First-principles data

crystal	symmetry	case	experiment	method	result
B3 aluminum monophosphide	-	-	formation enthalpy -39.8 kcal/mol (298 K)	vdW-DF-cx	formation energy -0.62 eV/atom
orthorhombic CaZrO3	Pnma	-	volume 12.87 Å³/atom (diffraction)	DFT-LDA	volume 12.3 Å³/atom
rutile-type iridium(IV) oxide	-	-	formation enthalpy -242 kJ/mol	DFT-LDA	formation energy -1.17 eV/atom
orthorhombic germanium disulphide	Fdd2, No. 43	-	volume 24.82 Å³/atom (diffraction)	DFT (PBEsol)	volume 26.3 Å³/atom
mullite-type Bi$_2$Fe$_4$O$_9$	-	-	ordered moment 3.52 μB (single crystal, for Fe, 15 K, single-crystal neutron diffraction)	AM05	spin moment of Fe 3.39 μB; spin moment of O 0.33 μB
bixbyite scandium sesquioxide	-	-	-	DFT-LDA	elastic constant C33 298 GPa; elastic constant C44 94.5 GPa; elastic constant C66 94.5 GPa
Ga$_4$SnS$_7$	Pc, No. 7	-	volume 22.91 Å³/atom (293 K, diffraction)	HSEsol	volume 22.8 Å³/atom
MnP-type chromium monoarsenide	-	-	-	LAK	formation energy -0.31 eV/atom
NaCaB$_5$O$_6$(OH)$_6$·5H$_2$O	P$\bar{1}$, No. 2	-	-	r2SCAN+D4	elastic constant C33 68.9 GPa; elastic constant C44 19.0 GPa; elastic constant C66 13.6 GPa
tiemannite (mercury(II) selenide)	-	-	band gap 0.0 eV (zero-gap material)	DFT (PBEsol)	calculated band gap 0.00 eV
scheelite-type SrMoO4	I41/a	-	a = 5.371, c = 11.964 Å (tetragonal)	PBE+D3	lattice constant a 5.416 Å; lattice constant c 12.041 Å
galenobismutite (PbBi$_2$S$_4$)	-	-	bulk modulus 43.9 GPa (galenobismutite, single crystal, single-crystal X-ray diffraction)	revPBE+D3	bulk modulus 58 GPa
β-NaFeO2-type lithium gallium disulfide	-	-	band gap 4.15 eV (orthorhombic Pna21, single crystal, optical absorption)	r2SCAN0	calculated least direct gap 5.35 eV
pyrite-type zinc disulfide	-	-	-	r2SCAN0	calculated least direct gap 3.82 eV
mullite-type Bi$_2$Ga$_4$O$_9$	-	-	volume 12.95 Å³/atom (300 K, diffraction)	B3LYP	volume 13.6 Å³/atom
Gd4GaSbS9	Aea2	-	a = 13.573, b = 13.896, c = 14.098 Å (293 K, diffraction, on the paper's own axes)	HSE06+D3	lattice constant a 13.397 Å; lattice constant b 13.716 Å; lattice constant c 13.901 Å
Heusler Ni$_2$ZrAl	-	-	-	r2SCAN meta-GGA	formation energy -0.61 eV/atom
Nb2AlC MAX phase	P63/mmc	-	longitudinal speed of sound 7.125 km/s (polycrystal, ultrasonic speeds of sound), transverse speed of sound 4.31 km/s (by ultrasonic pulse echo, on a polycrystal), Debye temperature 540 K (211 MAX phase, calorimetric)	rev-vdW-DF2	longitudinal speed of sound 7.22 km/s; transverse speed of sound 4.27 km/s; Debye temperature 575 K
LaOBr	P4/nmm	-	band gap 5.35 eV (powder, diffuse reflectance)	HSEsol	calculated band gap 5.08 eV
LiSn$_2$As$_2$	R$\bar{3}$m, No. 166	-	-	BEEF-vdW	longitudinal speed of sound 3.08 km/s; transverse speed of sound 1.61 km/s; Debye temperature 170 K
spinel cadmium thiochromite	-	-	ordered moment 3 μB (normal cubic spinel, single crystal, for Cr, 2 K, SQUID magnetometry)	r2SCAN0	spin moment of Cr 2.90 μB
bismuth silicon oxide	I23, No. 197	-	C44 25 GPa (295 K, piezoelectric resonance)	HSE06 hybrid DFT	elastic constant C33 118 GPa; elastic constant C44 16.2 GPa; elastic constant C66 16.2 GPa
fct iron platinum	-	-	a = 2.724, c = 3.72 Å (diffraction)	HSE06 hybrid DFT	lattice constant a 2.758 Å; lattice constant c 3.749 Å
AuCu3-type LaPd$_3$	-	-	-	r2SCAN+rVV10	cohesive energy 5.21 eV per atom
hexagonal lanthanum oxysulphide	P$\bar{3}$m1, No. 164	-	formation enthalpy -1724 kJ/mol (powder, average of compiled experimental values)	r2SCAN+D3	formation energy -3.50 eV/atom
Mn5Si3O12	Ia-3d	-	-	DFT (PBEsol)	spin moment of Mn 4.24 μB
B2 thallium monobromide	-	-	zone-centre TO phonon 5.6 meV (CsCl type, 4 K)	PBE0	TO phonon at Γ 23.0 cm⁻¹
δ-MoN	P63mc	-	-	HSE06+D3	magnetic moment 0.00 μB/atom
NaCl-type ytterbium monoarsenide	-	-	volume 23.12 Å³/atom (diffraction)	revPBE	volume 25.2 Å³/atom
calcite calcium carbonate	R$\bar{3}$c, No. 167	-	C33 85.68 GPa (calcite, single crystal, 298 K), C44 32.7 GPa (calcite, single crystal, 298 K), C66 46 GPa (Brillouin scattering)	PBE0	elastic constant C33 87.9 GPa; elastic constant C44 34.9 GPa; elastic constant C66 47.0 GPa
cristobalite-type boron orthophosphate	-	r²SCAN-relaxed geometry	refractive index 1.597 (high-cristobalite type, at 589 nm, mean index), size of the birefringence 0.0056 (at 589 nm)	r2SCAN with independent particles and G0W0's gap, at 589 nm	refractive index 1.54; birefringence 0.0115
zinc-blende cadmium(II) selenide	F$\bar{4}$3m, No. 216	-	-	HSE06+D3	elastic constant C33 68.1 GPa; elastic constant C44 22.8 GPa; elastic constant C66 22.8 GPa